Computed values

[DFT-HSE06] Y6C2NO3 (C2/m), at 2 GPa: volume = 14.6 Å³ per atom
[DFT (LDA)] Ta2AlC MAX phase (P63/mmc), -1% biaxial strain in the (11-20) plane: density of states within about 0.2 eV of the Fermi level = 0.340 states/eV per atom
[DFT-HSE06] tungsten ditelluride (R3m): calculated band gap = 1.37 eV [measured: WTe2 (1T' monolayer, Pmn21): band gap 0.06 eV (monolayer, film, ARPES)]
[revTPSS] SrRuPb2O6 (R-3) (remark: doubtful: it includes the strain energy of another functional's geometry): energy of formation = -1.37 eV per atom
[MS-PBEl] Ga3NAs2 (P3m1), at p = 1.5 GPa: density of states within about 0.2 eV of the Fermi level = 0.089 states/eV per atom
[DFT-r2SCAN] BaAg3Si (R3m): density of states within about 0.2 eV of the Fermi level = 0.336 states/eV per atom
[DFT-PBEsol] CsRbMg2Cl6 (Fm-3m): energy of formation = -2.00 eV per atom
[DFT-PBEsol] ZnGa6SiN8 (P-42m): volume = 11.1 Å³ per atom
[DFT-r2SCAN] La2PtS (R-3m), on the lattice of La2PtSe (remark: without LO-TO splitting): top optical phonon = 185 cm⁻¹
[DFT-r2SCAN] AgZn2InO4 (I-42m), -1% axial strain in the [110] direction: mean transverse strain = 0.363 %
[DFT-PBEsol] Ti3RhPt2 (P4/mmm): lowest optical phonon at the zone centre (negative if imaginary) = 65.28 cm⁻¹
[PET-MAD-S 1.6 (machine-learned potential)] Mo2RhIr (Pmmm): shear modulus (Hill average) = 125.6 GPa, Young's modulus (Hill average) = 320.3 GPa, Poisson's ratio (Hill average) = 0.276, longitudinal speed of sound in a polycrystal = 5.425 km/s, transverse speed of sound in a polycrystal = 3.019 km/s, elastic Debye temperature = 408.8 K
[DFT-PBEsol] SnSiO4 (Cmmm), (010)-plane biaxial strain: +2%: energy relative to the unstrained cell = 16.64 meV/atom, mean in-plane stress, positive in tension = 13.10 GPa
[PET-OMAD-S (machine-learned potential)] In4N2PAs (Pm), +2.25% shear strain between [010] and [001]: lowest optical phonon at the zone centre (negative if imaginary) = 41.42 cm⁻¹
[DFT-PBEsol] LiAuO2 (Cmcm): lowest optical phonon at the zone centre (negative if imaginary) = -182.2 cm⁻¹
[revTPSS] TiNb2Sb (Ama2): calculated band gap = 0.00 eV
[DFT (LDA)] Ag2HgGeSe2Te2 (Fmm2), +3% axial strain in the [100] direction: volume = 28.1 Å³ per atom
[HISS] HfRh2Zn (Fm-3m): density of states within about 0.2 eV of the Fermi level = 0.096 states/eV per atom
[WC] TiPdPtAu (I-4m2): calculated band gap = 0.00 eV
[MACE-MPA-0 (machine-learned potential)] Rh5Ni (P4/mmm), +1% axial strain in the [001] direction: energy relative to the unstrained cell = 1.000 meV/atom, uniaxial stress, positive in tension = 2.360 GPa
[mBEEF] ScRhZn4 (F-43m): volume = 14.3 Å³ per atom
[DFT-PBEsol] Cu2ZrP2 (P-3m1): bulk modulus = 145 GPa
[DFT-HSE06] CrO (P42/mmc) (remark: not the ground state; doubtful): lowest optical phonon at the zone centre (negative if imaginary) = 187.7 cm⁻¹
[DFT (LDA)] LaRuCoB2 (I-4m2): density of states within about 0.2 eV of the Fermi level = 0.322 states/eV per atom
[PET-OMAD-S (machine-learned potential)] Cu2HgSiSe4 (I-42m), (001)-plane biaxial strain: -3% (remark: without LO-TO splitting): top optical phonon = 417 cm⁻¹
[vdW-DF2] LiMgZn3Al (R3m) (remark: doubtful): density of states within about 0.4 eV of the Fermi level = 0.303 states/eV per atom
[PET-OMAD-S (machine-learned potential)] Si4GeSn3 (Pmm2), at p = 2 GPa (remark: without LO-TO splitting): top optical phonon = 454 cm⁻¹
[DFT-PBEsol] α-vanadium pentoxide, +4.5% axial strain along [010] at fixed cross-section (remark: without LO-TO splitting): top optical phonon = 1020 cm⁻¹ [measured: unstrained V2O5 (Pmmn): highest zone-centre phonon 992 cm⁻¹ (Raman spectroscopy)]
[DFT-r2SCAN] Y2Ge2O7 (C2/m) (remark: without LO-TO splitting): top optical phonon = 964 cm⁻¹
[rVV10] Hf2SSe2Te (P3m1): lowest optical phonon at the zone centre (negative if imaginary) = 20.85 cm⁻¹
[DFT-r2SCAN] LiVCoAl (F-43m): lowest optical phonon at the zone centre (negative if imaginary) = 242.3 cm⁻¹
[DFT-r2SCAN] Ca2AlSn3Ge4 (Cm): density = 4.970 g/cm³, mean distance to the nearest neighbour = 2.785 Å, lattice constant a = 15.77 Å, lattice constant b = 4.606 Å, lattice constant c = 8.052 Å, β of the conventional cell = 120.5 °